Calculated properties

At the PBEsol level, MgPt2Ni in P4/mmm (spins alternating (100) planes) shows a cell length c of 3.895 Å, a density ρ of 14.14 g/cm³ and a mean nearest-neighbour (NN) spacing of 2.673 Å. According to r²SCAN, Nb2GaC MAX phase (+0.8% uniaxial strain parallel to [11-20]) has a cell length c of 13.51 Å, a density ρ of 7.663 g/cm³, a mean nearest-neighbour (NN) spacing of 2.342 Å, a shortest C nearest-neighbour distance of 2.182 Å, a maximum first-shell bond length around carbon of 2.191 Å and a mean transverse strain ε_trans of -0.219 %. In experiments on unstrained Nb2GaC (P63/mmc), a = 3.13, c = 13.56 Å (powder) and the density is 7.73 g/cm³ (theoretical density from lattice parameters). At the PBEsol level, Sr2Ag2PSb in No. 187 (+4.5% biaxial strain parallel to (10-10)) shows a cell length c of 8.731 Å, a density ρ of 5.642 g/cm³, a mean nearest-neighbour (NN) spacing of 2.820 Å, a shortest Sr nearest-neighbour distance of 3.239 Å, a maximum first-shell bond length around strontium of 3.577 Å and a relative change in the (10-10) interplanar spacing of -2.667 %. According to HSE06, Co4P4Se3S in No. 146 (+2% biaxial strain parallel to (11-20)) has a cell length c of 9.770 Å, a density ρ of 6.023 g/cm³, a mean nearest-neighbour (NN) spacing of 2.254 Å, a shortest Se nearest-neighbour distance of 2.268 Å, a maximum first-shell bond length around selenium of 2.396 Å and a relative change in the (11-20) interplanar spacing of -0.798 %. At the r²SCAN level, Y3MoO6 in R-3 (+1% biaxial strain in the (10-10) plane) (remark: doubtful: a missing or small moment may come from starting with too little spin, or none) shows a cell length c of 9.510 Å, a density ρ of 5.753 g/cm³, a mean nearest-neighbour (NN) spacing of 2.132 Å, a shortest Mo nearest-neighbour distance of 1.975 Å, a maximum first-shell bond length around molybdenum of 2.202 Å and a relative change in the (10-10) interplanar spacing of -1.405 %. According to r²SCAN, Cr2Mn3Al in No. 123 (+1.5% biaxial strain parallel to (100)) has a cell length c of 8.652 Å, a density ρ of 7.162 g/cm³, a mean nearest-neighbour (NN) spacing of 2.409 Å, a shortest Mn nearest-neighbour distance of 2.358 Å, a maximum first-shell bond length around manganese of 2.849 Å and a relative change in the (100) interplanar spacing of -0.860 %. At the r²SCAN level, Sc2AsSb in R-3m (+0.75% biaxial strain in the (10-10) plane) shows a cell length c of 20.05 Å, a density ρ of 5.138 g/cm³, a mean nearest-neighbour (NN) spacing of 2.804 Å, a shortest Sb nearest-neighbour distance of 2.928 Å, a maximum first-shell bond length around antimony of 2.937 Å and a relative change in the (10-10) interplanar spacing of -0.560 %. According to r²SCAN, theta-Al2Cu in I4/mcm (+2.4% biaxial strain in the (100) plane) has a cell length c of 4.928 Å, a density ρ of 4.398 g/cm³, a mean nearest-neighbour (NN) spacing of 2.531 Å, a shortest Cu nearest-neighbour distance of 2.464 Å, a maximum first-shell bond length around copper of 2.573 Å and a relative change in the (100) interplanar spacing of -2.051 %. Experimentally, unstrained Al2Cu (I4/mcm) has a density of 4.35 g/cm³. Experimentally, unstrained Al2Cu (θ, I4/mcm) has a = 6.06, c = 4.87 Å. According to r²SCAN, Mg3ZnSTe3 in No. 160 (remark: doubtful: two programs disagree under PBEsol) has a cell length c of 42.96 Å. At the r²SCAN+D3(BJ) level, C6H8O4 in P1 shows a cell length c of 8.130 Å, a density ρ of 1.536 g/cm³, a mean nearest-neighbour (NN) spacing of 1.094 Å, a shortest O nearest-neighbour distance of 0.975 Å and a maximum first-shell bond length around oxygen of 1.440 Å. Measurements on it find a = 4.558, b = 4.747, c = 8.15 Å (293 K, X-ray diffraction, on the paper's own axes). According to r²SCAN, CoNiP in No. 129 (-1.5% biaxial strain parallel to (100)) has a cell length c of 5.588 Å, a density ρ of 7.833 g/cm³, a mean nearest-neighbour (NN) spacing of 2.121 Å, a shortest Ni nearest-neighbour distance of 2.213 Å, a maximum first-shell bond length around nickel of 2.375 Å and a relative change in the (100) interplanar spacing of 1.591 %. At the r²SCAN level, SrLi4Ge3 in No. 123 (remark: doubtful) shows a cell length c of 8.650 Å.